compound; symmetry; case; method; result; experiment
Li3Ti2V3O10; P-1; -; HSE06; "largest site-resolved magnetic moment 1.51 μ_B; spontaneous magnetization 0.00 T; energy change from FM to the most stable non-FM ordering -26 meV per magnetic atom"; -
rocksalt lead telluride; -; -; r2SCAN; magnetic moment 0.00 Bohr magnetons per atom; -
orthorhombic perovskite calcium hafnate; -; -; r²SCAN+rVV10; calculated electronic band gap 5.04 eV; -
LuRhO3; Pnma; neutral O vacancy; r2SCAN; net moment change per monovacancy (ΔM_vac) 0.00 μ_B; -
orthorhombic scandium oxybromide; Pmmn, no. 59; -; r²SCAN+rVV10; magnetic moment 0.00 Bohr magnetons per atom; -
CdGaSbS; R3m; (11-20) surface; HSE06, as a correction to r²SCAN+rVV10; "ionization potential from the HSE06 hybrid functional 5.03 eV; depth of the HSE06 conduction band edge below the vacuum level at the most stable surface 4.12 eV"; -
rhombohedral intermetallic Fe₈Ga; R3̄, no. 148; (101̄0) facet; r2SCAN; specific surface energy 2.33 J m⁻²; -
Nb3Zn2N; P4132; -; r2SCAN; K0 204 GPa; -
chalcopyrite TlCuS₂; -; -; r2SCAN; heat of formation -0.32 eV atom⁻¹; formation enthalpy = -93.59 kJ/mol (298 K, EMF with Cu4RbCl3I2 solid electrolyte)
tetragonal lanthanum bismuth oxide (La₃BiO₂); I4/mmm, no. 139; -; r²SCAN+rVV10; "surface energy of the most stable facet and termination 0.55 J m⁻²; electron work function for the energetically most favorable surface orientation and termination 2.16 eV"; -
orthorhombic titanium iridium nitride (Ti₃IrN); Cmcm, no. 63; (130) facet; r2SCAN; vacuum work function 4.19 eV; -
CdAlSbTe; R3m; neutral Al vacancy; r²SCAN+rVV10; net moment change per monovacancy (ΔM_vac) 0.00 μ_B; -